At the r2SCAN level, ordered Cd0.8Hg0.2Se in R3m shows a computed band-gap energy of 0.5 eV.
According to PBEsol+SOC, Tl3ClBr2 in P-3m1 has an elastic stiffness constant C33 of 25.79 GPa, an elastic stiffness constant C44 of 14.79 GPa, a Voigt-Reuss-Hill Poisson ratio ν_VRH of 0.350, an aggregate compressional wave velocity VP of 2.194 km s⁻¹, a shear sound speed (polycrystalline) of 1.053 km s⁻¹ and a Debye temperature from elastic constants of 109.1 K.
At the MACE-MPA-0 (machine-learned potential) level, CsZn4P3 in P4/mmm (+2.4% uniaxial strain along [001]) shows a volume per atom of 23 Å3/atom. In experiments on unstrained CsZn4P3 (P4/mmm), the volume is 21.56 Å³/atom (200 K, diffraction).
At the TM level, Ga2C (gallium carbide) in P63/mmc shows a density of electronic states g(E) within roughly 0.2 eV on either side of the Fermi level of 0.083 states/eV per atom.
At the r2SCAN level, TaSiC2 in R3m shows a formation enthalpy of 0.0 eV atom⁻¹.
At the PBEsol level, Na2MgSiTe4 in I-42m (remark: without LO-TO splitting) shows a highest phonon wavenumber at q = 0 (without LO–TO splitting) of 342 cm^-1.
According to SevenNet-0 (machine-learned potential), Bi3O4Br in P4/mmm has an isotropic shear modulus μ (Hill approximation) of 20.19 GPa, a Hill-averaged Young's modulus of 53.62 GPa, an elastic stiffness constant C11 of 114.5 GPa, an elastic stiffness constant C12 of 72.62 GPa, an elastic stiffness constant C13 of 22.05 GPa and an elastic stiffness constant C33 of 58.21 GPa.
At the rVV10 level, Sb4S5 in P21 shows a bulk modulus B of 15 GPa.
At the r2SCAN level, HgScAu2Si2 (mercury scandium gold silicide) in P-6m2 (under biaxial strain of +3% in the (0001) plane) shows a lattice parameter a of 4.354 angstrom, a unit-cell edge length c of 6.954 angstrom, a ρ_calc of 10.12 g/cc, a mean nearest-neighbour distance of 2.677 angstrom, a shortest Si nearest-neighbour distance of 2.542 angstrom and a distance from silicon to the furthest atom in its first coordination sphere of 2.817 angstrom.
At the N12 level, Ga3P2Sb in I-4m2 (at 6 GPa) shows a volume per atom of 21 Å3/atom.
According to r2SCAN, PbSi5C6 in P31m has a lowest zone-center optical phonon frequency (negative if imaginary) of 163.7 cm^-1, an average κL at room temperature of 117.7 W/m·K, a phonon thermal conductivity perpendicular to the c-axis at room temperature of 113.7 W/m·K, a lattice thermal conductivity parallel to c (300 K) of 125.8 W/m·K and an average κL at room temperature (isotopically pure) of 123.2 W/m·K.
According to r2SCAN, intermetallic Zn4Cu2Ga in I4/mmm (keeping the Au4Cu2Ga lattice) has a mean nearest-neighbour distance of 2.668 angstrom and an average nearest-neighbor distance at the 10-coordinate Zn site of 2.770 angstrom.
At the r2SCAN level, Nb3Co2In3 in P-62m shows a lattice parameter a of 7.184 angstrom, a unit-cell edge length c of 3.089 angstrom, a ρ_calc of 8.912 g/cc and a mean nearest-neighbour distance of 2.708 angstrom.
According to r2SCAN, Mg2SO in Cmmm (strained +3.6% in shear between [010] and [100]) has a lowest zone-center optical phonon frequency (negative if imaginary) of 63.74 cm^-1, an average ε∞ of 3.425 and an isotropically averaged refractive index n(λ → ∞) of 1.851.
According to PBEsol, Zr2WN in P63/mmc has a density of electronic states g(E) within roughly 0.2 eV on either side of the Fermi level of 0.804 states/eV per atom.
According to BEEF-vdW, CdHg2S2Se in R3m has an elastic stiffness constant C44 of 11.03 GPa, a Voigt-Reuss-Hill Poisson ratio ν_VRH of 0.363, an aggregate compressional wave velocity VP of 3.091 km s⁻¹, a shear sound speed (polycrystalline) of 1.433 km s⁻¹ and a Debye temperature from elastic constants of 156.8 K.
At the r2SCAN level, SrCaMo2O8 (strontium calcium molybdenum oxide) in I-4 shows a volume per atom of 14 Å3/atom.
According to SevenNet-l3i5 (machine-learned potential), intermetallic YNiCuZn in R3m has a volume per atom of 17 Å3/atom.
According to PBEsol, GaAlS3 (gallium aluminum sulfide) in R32 has a bulk modulus B of 99 GPa.
According to SevenNet-l3i5 (machine-learned potential), La2YTl3Se6 (lanthanum yttrium thallium selenide) in C2/m has a bulk modulus B of 36 GPa.
According to LDA, ordered Sn0.125Ge0.875 in P-4m2 has a volume per atom of 23 Å3/atom.
At the PBEsol level, Y2AlInO6 in P21/c shows a me* of 0.44 mₑ.
At the PBEsol level, CoSi2Al6 in P-62m (remark: without LO-TO splitting) shows a highest phonon wavenumber at q = 0 (without LO–TO splitting) of 383 cm^-1.
At the r2SCAN level, rhombohedral Sb in R-3m (+1.5% biaxial strain in the (10-10) plane) (remark: without LO-TO splitting) shows a highest phonon wavenumber at q = 0 (without LO–TO splitting) of 160 cm^-1. Experimentally, unstrained Sb (A7 (Sb-I), R-3m) has a highest zone-centre phonon of 149.8 cm⁻¹ (300 K, Raman spectroscopy).
According to PBEsol, Na2BaSnO4 (sodium barium tin oxide) in I-42m has a total (electronic + ionic) dielectric constant of 15.
According to LDA, intermetallic AlZrIn6 in P4/mmm has a formation enthalpy of -0.1 eV atom⁻¹.
According to mBJ, PbBiO2F in P21/m (+0.75% axial strain in the [001] direction) has a computed band-gap energy of 3.3 eV.
According to PET-OMAD-S+D3(BJ) (machine-learned potential), CdSiN2 in I-42d (at 6 GPa) has a volume per atom of 11 Å3/atom.
According to r2SCAN, InVO4 in I41/a (on the lattice of ScVO4) has a mean nearest-neighbour distance of 1.799 angstrom and an average nearest-neighbor distance at the 8-coordinate In site of 2.237 angstrom.
According to PBEsol, KNa2TlBrCl3 in Pm (under biaxial strain of +1.5% in the (001) plane) has a strain energy Es of 1.062 meV atom⁻¹ and a mean biaxial stress (tension positive) of 0.408 GPa.
At the r2SCAN+D3(BJ)-ATM level, K2PdO2 (potassium palladium oxide) in Cmc21 shows a volume per atom of 16 Å3/atom.
At the r2SCAN level, ordered MgS0.5Te0.5 in R3m (under biaxial strain of +4.5% in the (0001) plane) (remark: without LO-TO splitting) shows a highest phonon wavenumber at q = 0 (without LO–TO splitting) of 339 cm^-1.